Calculated properties

formula & space group & system & observed & functional & calculated energy gap [eV] \\
\hline
SrGeH$_{6}$ & R-3m & - & - & SOGGA & 0.2 \\
In$_{5}$Ga$_{3}$Sb$_{8}$ & C2/m & - & - & HISS & 0.0 \\
CdHgSe$_{2}$ & I-42d & - & - & B1WC & 0.6 \\
Co$_{4}$PtRh$_{3}$ & R3m & pressurized to 2.5 GPa & - & DFT (r2SCAN) & 0.0 \\
Mg$_{3}$V$_{2}$S$_{8}$ & R-3m & - & - & hybrid DFT (HSE06) & 1.4 \\
Ca$_{4}$H$_{6}$BrCl & C2/m & - & - & B3PW91 & 3.1 \\
RaMnSeO$_{6}$ & P312 & pressurized to 6 GPa & - & DFT-PBEsol & 0.5 \\
Ta6AlGaP & P-6 & - & - & hybrid DFT (HSE06) & 0.0 \\
In$_{6}$GaN$_{7}$ & R3 & [1-100] axis strained uniaxially by +1.2% & - & hybrid DFT (HSE06) & 0.7 \\
Ba4Zn3Al & Pmm2 & +2.25% shear strain between [100] and [001] & - & DFT-PBEsol & 0.0 \\
germanium-III & - & - & - & DFT (r2SCAN) & 0.7 \\
LaFeNb$_{2}$O$_{7}$Br & P4/mmm & - & - & DFT-PBEsol & 0.0 \\
CuAl2-type AgIn$_{2}$ & - & [001] axis strained uniaxially by -1.5% & unstrained AgIn2 (C16, I4/mcm): band gap = 0 eV (a metal, no gap) & hybrid DFT (HSE06) & 0.0 \\
post-perovskite magnesium metagermanate & - & pressurized to 8 GPa & MgGeO3 (Pbca) at ambient pressure: optical gap = 5.68 eV (polycrystal, 295 K, diffuse reflectance) & DD-PBE0 & 6.1 \\
C$_{2}$H$_{6}$Zn & P2$_{1}$/c & - & - & DD-RSH-CAM & 7.2 \\
SrCu$_{2}$S$_{2}$ & P-3m1 & - & - & DFT (LDA) & 0.8 \\
PbTaNO$_{2}$ & Imma & - & - & mBJ & 1.8 \\
BaNiCu$_{2}$ & R3m & -2% (0001) biaxial strain & - & DFT (r2SCAN) & 0.0 \\
ScPt$_{2}$Cd & P4/mmm & at the lattice parameters of ScPt$_{2}$Zn & - & hybrid DFT (HSE06) & 0.0 \\
Cu$_{4}$ZnCdGe$_{2}$S$_{2}$Se$_{6}$ & Cm & pressurized to 1.5 GPa & - & hybrid DFT (HSE06) & 1.2 \\
K$_{2}$HfHF$_{5}$ & Amm2 & pressurized to 16 GPa & - & DFT (r2SCAN) & 6.1 \\
SrAgAsS$_{4}$ & I-4 & at the lattice parameters of BaAgAsS$_{4}$ & - & r2SCANh & 2.9 \\
MnCo4Pt & P2/m & - & - & DFT-PBEsol & 0.0 \\
TbCuC$_{2}$ & Amm2 & - & - & hybrid DFT (HSE06) & 0.0 \\
Pb3CdSe4 & Amm2 & on the lattice of Pb3CdS4 & - & rev-vdW-DF2 & 0.0 \\
2H-tantalum diselenide & P6$_{3}$/mmc & [11-20] axis strained uniaxially by -3% & unstrained TaSe2 (P63/mmc): band gap = 0 eV (a metal, no gap) & HSE06+D3(BJ) & 0.0 \\
CdZn$_{4}$O$_{5}$ & I4/mmm & +1% (001) biaxial strain & - & hybrid DFT (HSE06) & 1.5 \\
Au$_{3}$PO$_{4}$ & P-43m & - & - & hybrid DFT (HSE06) & 0.0 \\
Zr$_{4}$Ni$_{5}$Ag$_{3}$Sn$_{4}$ & P-43m & at the lattice parameters of Zr$_{4}$Ag$_{3}$Pd$_{5}$Sn$_{4}$ & - & hybrid DFT (HSE06) & 0.0 \\
Nb2WIrO8 & Imm2 & - & - & LAK & 0.0 \\
tetragonal pentaerythritol (C$_{5}$H$_{12}$O$_{4}$) & - & pressurized to 2 GPa & - & DSH & 9.4 \\
HfTiAg & P4/nmm & - & - & LAK & 0.0 \\